O6 Si2 Ti1 in C2, No. 5 by PBE0 → calculated band gap 6.8 eV
P2 W1 in Cmc2_1, No. 36, +0.5% (100) biaxial strain by DFT-PBE → density of states within about 0.2 eV of the Fermi level 0.185 states/eV per atom, energy relative to the unstrained cell 0.955 meV/atom, mean in-plane stress, positive in tension 2.024 GPa
SnMo2ReS8 in P3m1 by DFT (LDA) (remark: doubtful: it includes the strain energy of another functional's geometry) → energy of formation -0.8 eV per atom
half-Heusler HfNiSi, P = 8 GPa by DFT-PBE → volume 15 Å³ per atom
SrMnTiSe4 in Imma, +1.5% biaxial strain in the (001) plane by DFT-PBEsol → volume 25 Å³ per atom
NaCl-type CuBr by DFT-PBEsol → shear modulus (Hill average) 15.24 GPa, Young's modulus (Hill average) 42.44 GPa, elastic constant C11 89.72 GPa, elastic constant C12 53.94 GPa, elastic constant C44 13.69 GPa, Poisson's ratio (Hill average) 0.393
C2 Ge2 Si3 Zr1 in P3m1, No. 156 by DFT (r2SCAN) → density of states within about 0.2 eV of the Fermi level 0.268 states/eV per atom
Hg2 Te3 Zn1 in I-4m2, No. 119 by rev-vdW-DF2 → volume 34 Å³ per atom
Ge1 N8 Si5 in Pm, No. 6, (001) in-plane biaxial strain of -4.5%, no out-of-plane cell relaxation by DFT-PBE → mean in-plane stress, positive in tension -27.86 GPa
wurtzite InN by PET-MAD-S 1.6+D3(BJ) (machine-learned potential) → shear modulus (Hill average) 54.16 GPa, Young's modulus (Hill average) 144.2 GPa, elastic constant C11 223.6 GPa, elastic constant C12 115.7 GPa, elastic constant C13 95.16 GPa, elastic constant C33 226.5 GPa [measured: C12 104 GPa (298 K); InN (P63mc): C11 225 GPa (film, grazing-incidence inelastic x-ray scattering), C13 108 GPa (film, grazing-incidence inelastic x-ray scattering), C33 265 GPa (film, grazing-incidence inelastic x-ray scattering)]
rutile-type SiO2, ε = +2.4% along [110], all other strain components zero by DFT-PBE → mean distance to the nearest neighbour 1.778 Å, shortest distance from O to its first shell of neighbours 1.771 Å, longest distance from O to its first shell of neighbours 1.893 Å
Ca2 Nb1 O6 Ti1 in P4/mmm, No. 123 by SevenNet-l3i5 (machine-learned potential) (remark: without LO-TO splitting) → top optical phonon 639 cm⁻¹
GaAlN2 in P3m1, -0.75% uniaxial strain along [0001] by PET-OMat-S (machine-learned potential) (remark: without LO-TO splitting) → top optical phonon 695 cm⁻¹
S2 Se2 Ta1 W1 in P3m1, No. 156, [1-100] axis strained uniaxially by -1.2% by PBE+D3(BJ) → energy relative to the unstrained cell 1.667 meV/atom, uniaxial stress, positive in tension -2.197 GPa
Zn2SSe in P3m1, +0.75% uniaxial strain along [11-20] by DFT-PBE → mean transverse strain -0.212 %
Cu1 Ir1 Ni1 in P3m1, No. 156 by PET-OMat-S (machine-learned potential) → elastic constant C44 76.65 GPa, Poisson's ratio (Hill average) 0.303, longitudinal speed of sound in a polycrystal 4.979 km/s, transverse speed of sound in a polycrystal 2.644 km/s, elastic Debye temperature 377.1 K
cubic RbPbI3 by DFT-PBEsol → volume 49 Å³ per atom
Ba2 O6 Ti1 Zr1 in P4/mmm, No. 123, [110] axis strained uniaxially by -1.5% by DFT-PBEsol → lattice constant a 4.078 Å, lattice constant c 8.156 Å, density 6.242 g/cm³, mean distance to the nearest neighbour 2.167 Å, shortest distance from Ba to its first shell of neighbours 2.824 Å, longest distance from Ba to its first shell of neighbours 2.944 Å
Mo1 Se4 W1 in P-6m2, No. 187, +1.5% (0001) biaxial strain by B3PW91 → calculated band gap 1.7 eV [measured: Mo0.5W0.5Se2 (monolayer, P63/mmc): optical gap 1.63 eV (monolayer, 12 K, photoluminescence)]
stannite-type CuZn2InSe4, P = 1.5 GPa by DFT-PBE (remark: without LO-TO splitting) → top optical phonon 216 cm⁻¹
F4 Li1 Sc1 in R-3m, No. 166 by DFT-PBE → density 3.080 g/cm³, mean distance to the nearest neighbour 2.124 Å, lattice constant a 3.723 Å, lattice constant c 17.23 Å, mean distance from the Li site to its 8 nearest neighbours 2.328 Å
CdZnSeTe in R3m, +2.4% biaxial strain in the (10-10) plane by Stillinger-Weber (force field) → energy relative to the unstrained cell 9.080 meV/atom, mean in-plane stress, positive in tension 2.135 GPa
O4 Ta1 W1 in Cmmm, No. 65, -1% (001) biaxial strain by DFT-PBE → lattice constant a 6.984 Å, lattice constant b 7.027 Å, lattice constant c 2.813 Å, density 10.32 g/cm³, mean distance to the nearest neighbour 1.997 Å, shortest distance from Ta to its first shell of neighbours 2.017 Å
L12 Fe3Pt in Pm-3m, +1.2% biaxial strain in the (001) plane by MACE-MPA-0 (machine-learned potential) → energy relative to the unstrained cell 0.617 meV/atom, mean in-plane stress, positive in tension 0.514 GPa